Simulation summary

Yb2O2S (P-3m1), at 6 GPa | DFT-PBEsol | cell volume per atom 14.5 Å³ per atom
WNi7 (P-6m2), ε_[1-100] = -1.5%, uniaxial | SOGGA11 | electronic density of states near the Fermi level (within about 0.2 eV) 1.242 states/eV per atom | energy difference ΔE with respect to the unstrained lattice 1.828 meV/atom | applied uniaxial stress (σ > 0 for tension) -3.263 GPa
W, ε_[111] = -1.5%, uniaxial | PET-OMat-S (machine-learned potential) | cell volume per atom 16.1 Å³ per atom [expt.: unstrained W (Im-3m): volume 15.85 Å³/atom (diffraction)]
Pb4SnSe2Te3 (R3m) | MACE-MPA-0 (machine-learned potential) | formation enthalpy -0.46 eV atom⁻¹
NbIr2 (C2/m) | PBEsol+DMFT | largest screened d-shell local moment in the paramagnetic phase 0.069 Bohr magnetons | largest instantaneous d-shell moment m_inst 1.706 Bohr magnetons | quasiparticle mass enhancement 1.033
YGaCu2O2Se2 (P4mm) | DFT-PBEsol | electronic density of states near the Fermi level (within about 0.2 eV) 0.271 states/eV per atom
ZrNbCAs (P3m1) | PET-MAD-S 1.6 (machine-learned potential) | formation enthalpy -0.99 eV atom⁻¹
AuSb3O6 (P2/m) | PET-OMAD-S (machine-learned potential) | cell volume per atom 14.9 Å³ per atom
MgZr3O (Cmcm) | DFT-PBEsol | B_0 109 GPa
brannerite-type ZnV2O6 (C2/m), -2% uniaxial strain along [001] | HSE12 | calculated direct band gap 4.067 eV [expt.: unstrained ZnV2O6 (C2/m): smallest direct gap 2.6 eV (powder, diffuse reflectance)]
Pb4Bi2O (I4/mmm) | vdW-DF | calculated bandgap energy 0.00 eV
Mg2Pt4B (Cmmm) | r²SCAN+SOC | electronic density of states near the Fermi level (within about 0.2 eV) 0.291 states/eV per atom